Computed values

With vdW-DF2, we obtain for Pb2SnSSe2 in P-3m1 (-2% biaxial strain in the (10-10) plane) a mean atomic volume of 30.8 Å³/atom.

With MACE-MPA-0 (machine-learned potential), we obtain for Y2O in Fddd a mean atomic volume of 20.1 Å³/atom.

With r²SCAN+D3(BJ)-ATM, we obtain for CuPO2 in I-42d a mean atomic volume of 11.4 Å³/atom.

With MACE-MPA-0 (machine-learned potential), we obtain for Ti3Ru in Fm-3m a mean atomic volume of 15.6 Å³/atom.

Calculations on KCaBN2 in I-4m2 with LDA yield a mean atomic volume of 19.5 Å³/atom.

With HSE12s+SOC, we obtain for chalcopyrite zinc tin arsenide a mean atomic volume of 25.5 Å³/atom. Experiment gives it a volume of 25.04 Å³/atom (diffraction).

Calculations on Hg2InAlI4 in P1 with HSE06 yield a mean atomic volume of 44.3 Å³/atom.

With r2SCAN, we obtain for MgZnSSe in R3m (-1.5% biaxial strain in the (10-10) plane) a mean atomic volume of 22.4 Å³/atom.

With PBEsol, we obtain for AuCuGa2O4 in P-6m2 (at 16 GPa) a mean atomic volume of 10.5 Å³/atom.

With PBEsol, we obtain for MgAg2SnTe4 in I-4 (-1.2% uniaxial strain along [100]) a mean atomic volume of 32.6 Å³/atom.

Calculations on InGaAl2Sb4 in P3m1 with PBEsol yield a mean atomic volume of 30.3 Å³/atom.

With r²SCAN+D3(BJ)+SOC, we obtain for Ti2RuMoN2 in Imm2 a mean atomic volume of 11.4 Å³/atom.

Calculations on RbCu3Se2 in P-3m1 with PET-OMAD-S (machine-learned potential) yield a mean atomic volume of 26.5 Å³/atom.

Calculations on Ba2MgS2Br2 in I4/mmm with r2SCAN yield a mean atomic volume of 29.4 Å³/atom.

Calculations on NaCsSeO4 in I-4 with r2SCAN yield a mean atomic volume of 23.3 Å³/atom.

Calculations on CaAlGa3 in I-4m2 with r²SCAN+SOC yield a mean atomic volume of 19.8 Å³/atom.

With PBEsol, we obtain for RbNaSb2S4 in C2 a mean atomic volume of 28.1 Å³/atom.

Calculations on CoRhIn2O8 in P-1 with HSE06 yield a mean atomic volume of 11.1 Å³/atom.

Calculations on SnZn4Te5 in Imm2 with MACE-MPA-0 (machine-learned potential) yield a mean atomic volume of 32.8 Å³/atom.

With r²SCAN+D3(BJ)+SOC, we obtain for InAl7N5AsP2 in Pm (-1% uniaxial strain along [010]) a mean atomic volume of 14.3 Å³/atom.

With PBEsol, we obtain for Ti3Ir in Cmcm a mean atomic volume of 15.2 Å³/atom. In the lab, Ti3Ir (Pm-3n) shows a volume of 15.64 Å³/atom (diffraction).

Calculations on ScClIBr in C2 with vdW-DF3-opt1 yield a mean atomic volume of 31.5 Å³/atom.

Calculations on MgCd2Zn2Se5 in Imm2 with PBEsol yield a mean atomic volume of 25.3 Å³/atom.

Calculations on BaPdIn in P-6m2 with HSE06 yield a mean atomic volume of 30.6 Å³/atom.

Calculations on Ag2GeSSe2 in Cmc21 with PET-OMat-S (machine-learned potential) yield a mean atomic volume of 25.2 Å³/atom.

Calculations on RuCu3 in Pm-3m with HSE06 yield a mean atomic volume of 12.4 Å³/atom.

With PBEsol, we obtain for ScAlCO in P63mc (-0.8% uniaxial strain along [1-100]) a mean atomic volume of 11.5 Å³/atom. When unstrained ScAlCO (R-3m) is measured, the volume is 11.55 Å³/atom (293 K, diffraction).

Calculations on AuCdI3 in C2/m with vdW-DF2 yield a mean atomic volume of 39.9 Å³/atom.

With HSE06, we obtain for MgNa2SnSSe3 in Cm a mean atomic volume of 29.0 Å³/atom.

With PBEsol, we obtain for Li2MgCdAs2 in P-4m2 a mean atomic volume of 19.7 Å³/atom.

With r²SCAN+rVV10, we obtain for FrBiBr6 in R-3 (+0.75% biaxial strain in the (11-20) plane) a mean atomic volume of 35.4 Å³/atom.

Calculations on Sc2Te in I4/mmm with PET-OMat-S (machine-learned potential) yield a mean atomic volume of 22.9 Å³/atom.